Calculated properties

* ClOF3 (P21/c, No. 14): r²SCAN+rVV10 volume 13.8 Å³ per atom
* ZrCoSi (Pnma, No. 62): r2SCAN volume 14.8 Å³ per atom
* Sc2ZrCu2Si3 (Cmcm): PBE volume 16.5 Å³ per atom
* CuSi2P3 (Imm2, No. 44): PBE volume 18.2 Å³ per atom
* Na4Mo3S8 (R3m, No. 160): LDA volume 17.4 Å³ per atom
* Bi2Te3 (P63/mmc, No. 194), without spin polarization: r²SCAN+rVV10 volume 35.8 Å³ per atom [experiment: Bi2Te3 (R-3m): volume 33.87 Å³/atom (diffraction)]
* TiCrP (P-62m): r2SCAN volume 12.7 Å³ per atom [experiment: volume 12.96 Å³/atom (diffraction)]
* ScRh2Cu5Zn2 (P4/mmm, No. 123): r2SCAN volume 13.1 Å³ per atom
* AgSe2O5 (C2/c, No. 15): PBE+D3 volume 17.4 Å³ per atom
* Ni6Sn2Ge (P-62m), no spin: r2SCAN volume 13.4 Å³ per atom
* CoRuP (P-62m): r2SCAN volume 11.6 Å³ per atom
* Hg3TeI4 (P1, No. 1): r2SCAN volume 41.2 Å³ per atom
* CsInSnTe4 (I-4, No. 82): r²SCAN+rVV10 volume 41.0 Å³ per atom
* Na2FeAlO4 (Pc): PBE volume 13.4 Å³ per atom
* alpha-CrO2H (R-3m, No. 166): r2SCAN volume 8.4 Å³ per atom [experiment: CrO2H (Pmn21): volume 7.82 Å³/atom (diffraction)]
* KNa4F5 (C2/m, No. 12): r²SCAN+U volume 13.5 Å³ per atom